First-principles data

Hf6Pt2O (I4/mmm) was studied in r2SCAN, where its mean atomic volume equals 18.0 Å3/atom.

Within HSE06, potassium tetrathioarsenate (I-43m, cubic) is found to have a calculated minimum direct band gap of 3.24 eV.

Within r2SCAN, Mn9O8Cl2 (P1, triclinic) is found to have a mean atomic volume of 14.1 Å3/atom.

Sm2Zn6As7 (P3m1, trigonal) was studied in r2SCAN (remark: 4f levels left out), where its calculated bandgap equals 0.00 eV.

Sr7Pt3 (P63mc) was studied in PBEsol, where its net spin moment equals 0.00 Bohr magnetons per atom.

Within r²SCAN+U, KCrVF6 (Pmmm, orthorhombic) is found to have a density of 3.34 g cm⁻³, a ΔE vs. competing phases of 14 meV/atom and a DOS at EF of 0.19 per eV per atom.

FeSb2O4 (P42/mbc) was studied in r²SCAN+rVV10, where its calculated bandgap equals 0.08 eV.

Mn2RuBr7 (C2/m, monoclinic) was studied in r²SCAN+U+rVV10, where its mean atomic volume equals 27.1 Å3/atom.

caesium orthovanadate (Fmm2, orthorhombic) (no spin) was studied in r²SCAN+U, where its density equals 4.56 g cm⁻³.

Within HSE06, NaHfPS (R3m, rhombohedral) is found to have a calculated bandgap of 1.28 eV.

Within r2SCAN, LaNi2P2 (I4/mmm, tetragonal) is found to have a mean atomic volume of 16.0 Å3/atom. When LaNi2P2 (I4/mmm) is measured, the volume is 15.47 Å³/atom (diffraction).

Within r²SCAN+rVV10, Ag2CdSe2 (P-3m1, trigonal) is found to have a formation energy per atom of -0.31 eV per atom.

Within r²SCAN+rVV10, BaCu3O4 (Cmmm, orthorhombic) is found to have a bulk modulus B0 of 92 GPa.

Within r²SCAN+rVV10, SrLaF5 (P4/mmm) is found to have a calculated bandgap of 5.49 eV.

Li3Fe2Cr2O8 (C2/m, monoclinic) was studied in r²SCAN+U (remark: the magnetic order is undecided), where its highest magnetic moment on any atom equals 3.97 Bohr magnetons, its net magnetization equals 0.00 T and its FM stabilisation energy against the most favourable competing order equals -34 meV per magnetic atom.

Within HSE06, caustic soda (R3m, rhombohedral) is found to have a calculated bandgap of 5.53 eV.

Within r²SCANh, rubidium niobate (P4mm, tetragonal) is found to have a calculated bandgap of 2.92 eV.

RbAg3S2 (C2/m, monoclinic) was studied in PBE, where its density equals 5.46 g cm⁻³, its ΔE vs. competing phases equals 23 meV/atom and its atomisation energy per atom equals 2.80 eV per atom.

Within HSE06, double perovskite barium manganese tungstate is found to have a highest magnetic moment on any atom of 4.25 Bohr magnetons and a net magnetization of 0.00 T. In experiments on Ba2MnWO6 (Fm-3m), the ordered moment is 4.5 μB (cubic double perovskite, for Mn, 2 K, neutron powder diffraction).

Within a learned potential, which relaxed it where DFT didn't, silver vanadium trioxide (I2_13, cubic) is found to have a volume after relaxation with a machine-learning potential only of 11.69 Å3/atom, a formation energy (MLIP relaxation, no DFT) of -1.573 eV per atom and a ML-predicted energy above hull at the ML-relaxed geometry of 160 meV/atom.

Within r²SCAN+U+rVV10, ordered Rb0.5Na0.5MnO2 (Pmmn, orthorhombic) is found to have a highest magnetic moment on any atom of 3.32 Bohr magnetons, a net magnetization of 0.00 T and a FM stabilisation energy against the most favourable competing order of -62 meV per magnetic atom.

Bi2Hg2Te3 (P-3m1) was studied in r²SCAN+rVV10, where its formation energy per atom equals -0.14 eV per atom.

K2Sr2W3O12 (C2, monoclinic) was studied in r2SCAN, where its formation energy per atom equals -2.60 eV per atom.

Within r²SCAN+U+rVV10, Ba2CoO3I (P4/nmm) is found to have a highest magnetic moment on any atom of 2.11 Bohr magnetons and a net magnetization of 0.17 T.

zinc aluminate spinel was studied in HSE06, where its calculated minimum direct band gap equals 5.99 eV.

Within r2SCAN, YBeSi (P6_3/mmc, hexagonal) is found to have a density of 3.98 g cm⁻³, an atomisation energy per atom of 4.91 eV per atom and a DOS at EF of 0.41 per eV per atom.

plumboselite (Pb3O2(SeO3)) was studied in r²SCAN+rVV10, where its mean atomic volume equals 17.8 Å3/atom. In experiments on it, the volume is 17.99 Å³/atom (296 K, diffraction).

NaHg2O2I (P6222) was studied in r²SCAN+rVV10, where its net spin moment equals 0.00 Bohr magnetons per atom.

Within r2SCAN, CoFeO2 (Aem2, orthorhombic) is found to have a mean atomic volume of 11.6 Å3/atom.

Within r²SCAN+rVV10, Bi2Cu2O5Br (P4/mmm, tetragonal) is found to have a calculated bandgap of 0.00 eV.

Na2MgMnSe4 (P2_1/m, monoclinic) was studied in r2SCAN, where its density equals 4.19 g cm⁻³, its ΔE vs. competing phases equals 32 meV/atom, its atomisation energy per atom equals 3.24 eV per atom and its DOS at EF equals 0.32 per eV per atom.

Within r2SCAN, UFe4P12 (Im-3) is found to have a highest magnetic moment on any atom of 1.91 Bohr magnetons and a net magnetization of 0.10 T. In experiments on UFe4P12 (Im-3), the saturation moment per atom is 0.112 μB (filled skutterudite, single crystal, 1.9 K, magnetisation reached at 3 T).